Computed values

With PBEsol, we obtain for FeCo6Pt7 [#12] (biaxially strained by +3% in the (001) plane) an a-axis length of 8.499 Å, a length of lattice vector b of 3.874 Å, a unit cell dimension c of 11.53 Å, a mass per unit volume of 15.69 g/cm^3, a nearest-neighbor distance averaged over all atoms of 2.589 Å and a minimum distance from Co to its nearest neighbors of 2.586 Å.

With MACE-MPA-0 (machine-learned potential), we obtain for Rh3Au [#221] an enthalpy of formation of 0.18 eV per atom.

With r2SCAN, we obtain for BaSCl [C2/m] a calculated bandgap of 2.62 eV.

With MACE-MPA-0 (machine-learned potential), we obtain for Ta3V2Ni [#65] an enthalpy of formation of -0.07 eV per atom.

Calculations on Ti6CdSn [#25] with OFR2 yield a D(E) averaged from about 0.2 eV below to about 0.2 eV above E_F of 0.908 states/eV per atom.

Calculations on CH3N3O2S [P-1] (+3% uniaxial strain along [001]) with HSE06+D3 yield an a-axis length of 5.715 Å, a length of lattice vector b of 5.854 Å, a unit cell dimension c of 7.901 Å, a mass per unit volume of 1.747 g/cm^3, a nearest-neighbor distance averaged over all atoms of 1.210 Å and a minimum distance from C to its nearest neighbors of 1.088 Å. In experiments on CH3N3O2S (P-1), a = 5.624, b = 5.95, c = 7.633 Å (single crystal, 120 K, single-crystal X-ray diffraction, on the paper's own axes).

Calculations on Hf2TiVO8 [#47] with PBEsol yield a volume per atom of 11.2 A^3/atom.

Calculations on ZrRuCoGa [F-43m] with PBEsol yield a c44 of 91.44 GPa, a VRH Poisson's ratio of 0.306, a speed of sound (longitudinal, polycrystalline) of 5.847 km s⁻¹, a transverse acoustic velocity v_T in polycrystalline form of 3.091 km s⁻¹ and a Debye temperature derived from elastic moduli of 424.4 K.

Calculations on Ba2ZnF6 [#139] with HSE06 yield an a-axis length of 4.137 Å, a unit cell dimension c of 16.21 Å, a mass per unit volume of 5.435 g/cm^3 and a nearest-neighbor distance averaged over all atoms of 2.270 Å.

Calculations on B20 chromium monogermanide [#198] (under 6 GPa pressure) with TASK yield a D(E) averaged from about 0.2 eV below to about 0.2 eV above E_F of 0.516 states/eV per atom, a degree of spin polarisation around E_F of -35.25 % and a largest atomic spin magnetic moment of 2.114 μ_B.

With r²SCAN+D3(BJ), we obtain for In2Ga2N3As [#6] an enthalpy of formation of -0.05 eV per atom.

With r2SCAN, we obtain for Sr2CuO2ClBr [I4mm] a D(E) averaged from about 0.2 eV below to about 0.2 eV above E_F of 0.121 states/eV per atom.